Calculated properties

GGA-PBEsol run on PbAs2O6 in P-31m finished: frequency of the lowest Γ-point optical mode (negative values denote imaginary frequencies) = 84.76 cm^-1
PBE0 run on Sr3PN in Cm finished: volume = 27.6 Å³ per atom
GGA-PBEsol run on Tl6AsPO8 in P3 finished: conduction-band effective mass = 0.42 m₀
GGA-PBEsol run on BaSrAg2Ge6 in Amm2 finished: bulk modulus = 66 GPa
LDA run on 10H-SiC in P3m1, +1% [0001] uniaxial strain finished: computed bandgap = 1.91 eV; vs expt.: unstrained SiC (6-layer polytype, P63mc): band gap = 3.02 eV (an indirect gap, less the exciton's binding energy, at 4.2 K, by photoluminescence)
GGA-PBEsol run on Co-Pd-Ni compound CoPdNi4 in Cmmm, +0.75% (001) biaxial strain finished: average DOS within approximately ±0.2 eV of the Fermi level = 1.379 states/eV per atom, DOS spin polarization near EF = -79.14 %, largest atomic spin magnetic moment = 1.860 Bohr magnetons, total energy per atom referenced to zero strain = 1.107 meV atom⁻¹, mean in-plane stress (negative in compression) = 2.033 GPa
MACE-MPA-0 (machine-learned potential) run on TaMo6 in R-3m (remark: without LO-TO splitting) finished: highest optical phonon frequency at Γ = 223 cm^-1
SOGGA11 run on BaAl2SiSe6 in P1 finished: hole effective mass (harmonic mean over directions) = 1.091 m₀
vdW-DF2 run on La3Au3SbAs2H3 in R3 finished: computed min. direct gap = 0.771 eV
TPSS run on francium rubidium silver telluride FrRbAg2Te2 in P-3m1, external pressure of 3 GPa finished: computed bandgap = 0.73 eV
MS-B86bl run on barium iron hydride Ba2FeH6 in Fm-3m (remark: doubtful) finished: conduction-band effective mass = 1.31 m₀
PET-OMAD-S (machine-learned potential) run on InAl4P3As2 in I-4m2 (remark: without LO-TO splitting) finished: highest optical phonon frequency at Γ = 439 cm^-1
r²SCAN run on ordered ZnTe0.25S0.75 in P63mc finished: conduction-band effective mass = 0.19 m₀
r²SCAN run on copper silver cobalt bromide CuAgCoBr4 in I-4, +1.5% [110] uniaxial strain (remark: without LO-TO splitting) finished: highest optical phonon frequency at Γ = 234 cm^-1
rigid-ion Morse (force field) run on lithium scandium tin oxide LiScSn2O6 in R3, +1.2% [0001] uniaxial strain finished: total energy per atom referenced to zero strain = 1.078 meV atom⁻¹, σ_uniaxial (tensile > 0) = 2.509 GPa
r2SCAN+D4 run on hexagonal InGaO3 in P63/mmc, -2.25% uniaxial strain along [11-20] (remark: without LO-TO splitting) finished: highest optical phonon frequency at Γ = 680 cm^-1
evGW@r2SCAN run on Cu2CdGeTe4 in I-42m, -0.8% [001] uniaxial strain finished: computed bandgap = 0.31 eV
optB88-vdW run on Pt-Pd compound Pt2Pd in Fmmm finished: volume = 15.6 Å³ per atom
GGA-PBEsol run on Al4Se3STe2 in C2 (remark: doubtful: this method may have relaxed the cell to another structure than the given one) finished: computed bandgap = 0.00 eV
GAM run on Ni3ZnAl2 in P4/mmm finished: average DOS within approximately ±0.2 eV of the Fermi level = 0.491 states/eV per atom, G_VRH = 76.37 GPa, VRH Young's modulus = 193.6 GPa, elastic tensor component C11 = 185.4 GPa, elastic tensor component C12 = 117.9 GPa, elastic tensor component C13 = 116.2 GPa
GGA-PBEsol run on Pt in Cmcm finished: volume = 15.1 Å³ per atom; vs expt.: Pt (Fm-3m): volume = 15.09 Å³/atom (diffraction)
PET-MAD-S 1.6+D3(BJ) (machine-learned potential) run on ordered In0.5Al0.5Sb in P-4m2, (001) in-plane biaxial strain of +1.6%, no out-of-plane cell relaxation finished: frequency of the lowest Γ-point optical mode (negative values denote imaginary frequencies) = 43.72 cm^-1
HSE run on CsYIn2I2Br4 in P1 finished: computed bandgap = 2.68 eV
vdW-DF-cx run on calcium nickel silicide CaNi2Si in Pmmn finished: average DOS within approximately ±0.2 eV of the Fermi level = 0.446 states/eV per atom